Computed values

## Zr₃N (R3̄c, no. 167)
PET-OMAD-S (machine-learned potential) results
volume: 17.5 Å³/atom

## Mg₃Si₂GeN₆ (P31m, no. 157)
GGA-PBEsol results
volume: 11.2 Å³/atom

## PtPdSi₂ (P2₁/m, no. 11), uniaxial [001] strain of -1.2%
PET-OMat-S (machine-learned potential) results
volume: 15.2 Å³/atom

## ordered Ga₀.₈₇₅Al₀.₁₂₅P₀.₃₇₅As₀.₆₂₅ (Pm, no. 6), ε_biax = -2% in the (001) plane
GGA-PBEsol results
volume: 21.0 Å³/atom

## BaZn₂P₂ (I4/mmm, no. 139)
PW91 results
volume: 21.2 Å³/atom
lab value: volume = 21.37 Å³/atom (diffraction)

## InGa₂Al₃N₆ (P3m1, no. 156), uniaxial [0001] strain of -1%
GGA-PBEsol results
volume: 11.5 Å³/atom

## HfCrNO (R3m)
GGA-PBEsol results
volume: 10.2 Å³/atom

## InGa₅P₃As₃ (P3m1, no. 156), external pressure of 1.5 GPa
GFN1-xTB (tight binding) results
volume: 23.0 Å³/atom

## Mg₁₄AgSb (P6̄m2, no. 187)
optB88-vdW results
volume: 22.1 Å³/atom

## MgYGaSnN4 (Pm)
DFT-LDA results
volume: 13.9 Å³/atom

## ordered GeS₀.₂₅Se₀.₇₅ (Pmm2, no. 25)
optB88-vdW results
volume: 23.5 Å³/atom

## NiSb3 (Im-3), -0.5% biaxial strain in the (110) plane
MACE-MPA-0 (machine-learned potential) results
volume: 24.6 Å³/atom

## indium monosulfide (Pnnm, no. 58), initial space group P21/c
GGA-PBEsol results
volume: 22.9 Å³/atom
lab value: volume = 23.29 Å³/atom (diffraction)

## Mn3Co3Pt2 (P-4m2)
GGA-PBE results
volume: 13.0 Å³/atom

## SrPbGe₂O₆ (P4/mmm, no. 123)
r²SCAN results
volume: 11.2 Å³/atom

## Nb5MoC3B3 (P3m1)
PET-OMAD-S (machine-learned potential) results
volume: 11.3 Å³/atom

## NbTiCoSi₂ (I4̄m2, no. 119)
PET-OMat-S (machine-learned potential) results
volume: 14.5 Å³/atom

## TaNbMo2 (P2/m), +2.4% uniaxial strain along [100]
GGA-PBEsol results
volume: 16.4 Å³/atom

## HfTi7Si7Ge (Pm)
GGA-PBEsol results
volume: 15.0 Å³/atom

## ScAl₂N₃ (P3m1, no. 156)
AM05 results
volume: 11.8 Å³/atom

## VHfSi₂ (Pmmm, no. 47)
GGA-PBEsol results
volume: 14.9 Å³/atom

## Cr2PI (Pmn21)
GGA-PBE results
volume: 19.9 Å³/atom

## Ti₄Mo₂CN (P3̄m1, no. 164)
r²SCAN results
volume: 13.3 Å³/atom

## α-zirconium
WC results
volume: 22.5 Å³/atom
lab value: volume = 23.28 Å³/atom (diffraction)

## ordered Si₀.₅Sn₀.₅ (Cm, no. 8)
GFN1-xTB (tight binding) results
volume: 26.8 Å³/atom

## Cd4Hg2STe5 (P3m1), +2% uniaxial strain along [0001]
DFT-LDA results
volume: 32.3 Å³/atom

## WGeSi (Cmcm), +0.8% uniaxial strain along [100]
PET-OMAD-S (machine-learned potential) results
volume: 14.2 Å³/atom

## ordered YIn₀.₅Ga₀.₅O₃ (P6̄m2, no. 187), ε_biax = +1% in the (0001) plane
GGA-PBEsol results
volume: 13.3 Å³/atom

## InSc3AlN5 (Cm)
vdW-DF results
volume: 11.6 Å³/atom

## Re₃B (Cmcm, no. 63), external pressure of 3 GPa
r²SCAN results
volume: 12.2 Å³/atom
lab value: Re3B (Cmcm) at ambient pressure: volume = 12.21 Å³/atom (diffraction)

## CoNi₃Cu₈ (Pm3̄m, no. 221)
GGA-PBE results
volume: 13.9 Å³/atom

## NaLaZr₂O₆ (Pmm2, no. 25), external pressure of 6 GPa
SevenNet-0 (machine-learned potential) results
volume: 14.0 Å³/atom